Simulation summary

Compound  Space group  Case  Functional  Remark  Result  expt.
SnNb2MoS8  P3m1  neutral vacant S site (VS) (site 1 of 8), 36-atom cell  r²SCAN+rVV10  doubtful  density of electronic states g(E) within roughly 0.4 eV on either side of the Fermi level 0.233 states/eV per atom; net spin magnetisation per cell 2.309 μB  -
BaGa2Al4  -  (110) film, about 9 Å thick (on the ordered crystal's own axes), with In for the outermost Ga  DFT-HSE06  doubtful  density of electronic states g(E) within roughly 0.2 eV on either side of the Fermi level 0.262 states/eV per atom  -
Ag4CdGe2S7  Cc  Si substitutional on S (SiS) (site 7 of 7), 1 in 14  TASK  -  computed widest DOS gap near the Fermi level EF 1.537 eV; computed gap between the highest occupied and lowest unoccupied levels 1.537 eV  -
AgSbSe  Pnma  -  WC  -  computed bandgap energy 0.00 eV  -
BaLaAu4  P6/mmm  -  DFT-r2SCAN  -  volume 26.5 A^3/atom  -
SrTa4O11  P6322  Ag substituting for Ta (site 1 of 2), 1 in 8  DFT (LDA)  doubtful: it includes the strain energy of another functional's geometry  ΔE_sub 12.88 eV  -
Hf2Zr2Co2In5  P2/m  neutral Co-on-Zr antisite, 33-atom cell, from the pure elements  DFT-r2SCAN  doubtful  formation energy 2.27 eV  -
InGaZnO4  R3m  Sb substitutional on In (SbIn), 1 in 4  DFT-HSE06  -  lattice parameter along the a axis 3.342 angstrom; c 25.79 angstrom; average distance from the dopant site to its 6 nearest neighbors 2.277 angstrom; relative variation of the volume per atom 1.935 %  -
Ti2Si  P63/mmc  (10-10) surface, 11.4 Å film  DFT (LDA)  doubtful: it includes the strain energy of another functional's geometry  specific surface energy 2.72 J/m2  -
Ti3GaO  Cmcm  -  DFT-HSE06  -  computed bandgap energy 0.00 eV  band gap = 0 eV (metallic, no gap)
(100) ordered Zr0.25Ti0.75N surface  I4/mmm  10.8 Å film  DFT-r2SCAN  -  work function φ 2.50 eV  -
Mo4S7Te  Cm  -  DFT-r2SCAN  -  computed widest DOS gap near the Fermi level EF 0.719 eV; computed gap between the highest occupied and lowest unoccupied levels 0.719 eV  -